DFT results

B2 ScRh [Pm-3m] | rVV10 | volume 17.1 Å³ per atom [measured: volume = 16.45 Å³/atom (diffraction)]